Simulation summary

[r2SCANh] hexagonal Al₄SiC₄ [P6₃mc]: calculated band gap = 2.0 eV [lab value: band gap 2.5 eV (hexagonal wurtzite-type Al4SiC4, phase modulated spectroscopic ellipsometry)]